Formula; Space group; Theory; Mean atomic volume [Å3/atom]; experiment
Ba2 In6 Mg1 Ni1; R-3m; r2SCAN; 28.9; -
Gd2 Ge1 Mg1 O6; R-3; r2SCAN; 11.1; -
Ag5Sn3; Cmcm; r2SCAN; 20.8; -
Ca1 F1 Li1 O6 Ta2; Imma; r2SCAN; 12.6; -
In2 S3; C2/m; r2SCAN; 23.9; In2 S3 (R-3c): volume 21.83 Å³/atom (diffraction)
K2ZnCl2F2; I4/mmm; r2SCAN; 19.6; -
Ag2 Se1; Fm-3m; r2SCAN; 21.8; Ag2 Se1 (P212121): volume 19.80 Å³/atom (diffraction)
C28H24O4S4; P-1; r2SCAN+rVV10; 10.3; -